HSE predicts that SrVTeO6 (P-31c) has a calculated E$_{g}$^dir of 3.06 eV.
r²SCAN predicts that La$_{2}$Ga$_{6}$Al (P$\bar{3}$m1) has a bulk elastic modulus of 74 GPa.
Measurements on La3CuSiSe7 (P63) find a density of 5.836 g/cm³ (hexagonal, calculated from X-ray cell). r²SCAN predicts that La$_{3}$CuSiSe$_{7}$ (P6$_{3}$) has a volumetric mass density of 5.72 g/cc, an energy relative to competing phases of -58 meV atom⁻¹ and an E$_{coh}$ per atom of 4.87 eV/atom.
r²SCAN+rVV10 gives CdIn4Sb4Se (R3m) (remark: no self-trapped carrier was found) a hole self-trapping energy of 0.00 eV.
r²SCAN gives TaCoSi (Pnma) a V/N of 13.0 Å³ per atom.
r²SCAN predicts that Ag2CdZn3Ga2S8 (P1) has a bulk elastic modulus of 70 GPa.
GGA-PBEsol gives La5AsS4 (I4/mmm) a modulus of rigidity of 44 GPa and an elastic modulus (E) of 112 GPa.
r²SCAN gives the Mg$_{2}$RhCu$_{3}$(10$\bar{1}$7) surface (R$\bar{3}$m) an electron work function of 3.90 eV.
r²SCAN+rVV10 gives Ca2Au3Pb2 (R-3m) a net magnetic moment μ of 0.00 μB per atom.
r²SCAN gives Cu$_{16}$In$_{7}$SbO$_{32}$ (C2) an E$_{form}$ of -1.09 eV/atom.
r²SCAN+rVV10 predicts that InSbS$_{4}$ (P2/m) has a net magnetic moment μ of 0.00 μB per atom.
r²SCAN+D4 gives TiTeSe (P21/m) a net magnetic moment μ of 0.00 μB per atom.
r²SCAN gives the Ra$_{12}$CaAu$_{7}$(0001) surface (R$\bar{3}$) an E$_{surf}$ of 0.40 J/m^2.
r²SCAN predicts that ordered Cd$_{0.5}$Zn$_{0.5}$Te (I$\bar{4}$2d) (no spin) has an E$_{form}$ of -0.56 eV/atom.
GGA-PBEsol gives IrGa4Al (I4/mcm) (compare: elements) a volume V from the PBE functional revised for solids (PBEsol) of 16.41 Å³ per atom and a PBEsol formation enthalpy ΔH$_{f}$ at 0 K of -0.334 eV/atom.
r²SCAN gives Th$_{3}$Ga$_{2}$ (P4/mbm) an E$_{form}$ of -0.46 eV/atom.
the Hubbard-I limit (on PBEsol, with multiplets scaled to measurement) predicts that EuLu2O4 (Pnma) has a f-ion valence in the Hubbard-I approximation of 2.
r²SCAN+U predicts that clinopyroxene manganese metagermanate has a bulk elastic modulus of 116 GPa.
r²SCAN gives a neutral vacant N site (Va$_{N}$) in Zr$_{9}$O$_{2}$N$_{4}$ (P$\bar{3}$c1) a change in total supercell magnetisation on introducing a vacancy of 0.00 μB.
r²SCAN gives MgBeSe$_{2}$ (Pna2$_{1}$) a calculated electronic band gap of 3.83 eV.
GGA-PBEsol gives the (100) surface of A15 Nb3Si (Pm-3n) an E$_{surf}$ of 2.42 J/m^2.
r²SCAN gives the MnCo$_{2}$(01$\bar{1}$1) surface (P$\bar{3}$m1) an E$_{surf}$ of 2.05 J/m^2.
r²SCAN predicts that the Sm$_{3}$SbO$_{7}$(011) surface (Cmcm) (remark: 4f levels left out) has a valence band maximum below the vacuum level of 6.02 eV.
r²SCAN, against HSE06's band edges predicts that a substitutional Co impurity at the Y site (Co$_{Y}$) in YSc$_{3}$O$_{6}$ (Ia$\bar{3}$) has a donor depth below E$_{c}$ of 3.83 eV, an acceptor transition level relative to the valence band maximum of 2.44 eV and a deepest defect transition level, from the nearer of the VBM and CBM of 2.44 eV.
r²SCAN predicts that ReCd8Zn7Si16P32 (C2) has a V/N of 20.0 Å³ per atom.
r²SCAN gives an isolated Se solute atom in Hf$_{3}$Al$_{3}$C$_{5}$ (P6$_{3}$/mmc) a solution energy of Se on the C site of 0.85 eV, an enthalpy of solution of Se substituting for C at the solubility limit of 2.50 eV and a volume change per Se atom substituting for C of 14.9 Å³.
r²SCAN predicts that Fe31P (Fm-3m) has a net magnetic moment μ of 2.51 μB per atom.
r²SCAN gives MnZr$_{27}$Te$_{26}$ (P$\bar{6}$m2) an E$_{form}$ of -0.95 eV/atom.
r²SCAN+rVV10 predicts that Mg3Te2Se (Cmc21) has an E$_{form}$ of -1.16 eV/atom.
HSE gives Cd5TeS4 (I-4) an E$_{form}$ of -0.72 eV/atom.
r²SCAN predicts that the (001) surface of TaNb2Pd (Cmmm) has an E$_{surf}$ of 1.85 J/m^2.
r²SCAN gives La$_{2}$MgO$_{2}$Se$_{2}$ (Ibam) a net magnetic moment μ of 0.00 μB per atom.